| compound | space group | method | remark | highest Γ-point phonon frequency [cm-1] | experiment |
|---|---|---|---|---|---|
| rhombohedral CaTi4(PO4)6 | R-3, No. 148 | r2SCAN | without LO-TO splitting | 1221 | - |
| inverse spinel Zn2SnO4 | Imma | r2SCAN | without LO-TO splitting | 648 | Zn2SnO4 (inverse spinel, Fd-3m): highest zone-centre phonon 667 cm⁻¹ (ceramic, 300 K, Raman spectroscopy) |
| Zr3Ni4Bi2Sb2 | I-42m | r2SCAN | without LO-TO splitting | 238 | - |
| monoclinic bismuth ruthenium oxide BiRuO4 | C2/c, No. 15 | r2SCAN | without LO-TO splitting | 748 | - |
| rhombohedral Cd4TeS3 | R3m, No. 160 | r2SCAN+rVV10 | without LO-TO splitting | 294 | - |
| KV5S8 | Cm | r2SCAN | without LO-TO splitting | 406 | - |
| orthorhombic CaAl2SiN4 | Pmn21, No. 31 | r2SCAN | without LO-TO splitting | 921 | - |
| trigonal strontium platinum oxide SrPt2O6 | P-31m, No. 162 | r2SCAN | without LO-TO splitting | 656 | - |
| YZn12 | I4/mmm | r2SCAN | without LO-TO splitting | 264 | - |
| orthorhombic MoPO4 | Cmcm, No. 63 | r2SCAN+U | without LO-TO splitting | 1206 | - |
| orthorhombic potassium sodium gallium oxide KNa2GaO3 | Pnma, No. 62 | r2SCAN | without LO-TO splitting | 750 | - |
| triclinic Ag2Co3(P2O7)2 | P-1, No. 2 | r2SCAN+U | without LO-TO splitting | 1193 | - |
| orthorhombic SrMnO(BO3) | Pnma, No. 62 | r2SCAN+U | without LO-TO splitting | 1306 | - |
| O3-NaRhO2 | R-3m, No. 166 | r2SCAN | without LO-TO splitting | 513 | - |
| orthorhombic Cs2TiOF4 | Cmcm, No. 63 | r2SCAN | without LO-TO splitting | 938 | - |
| trigonal rubidium potassium mercury arsenide RbKHg2As2 | P-3m1, No. 164 | r2SCAN+rVV10 | without LO-TO splitting | 153 | - |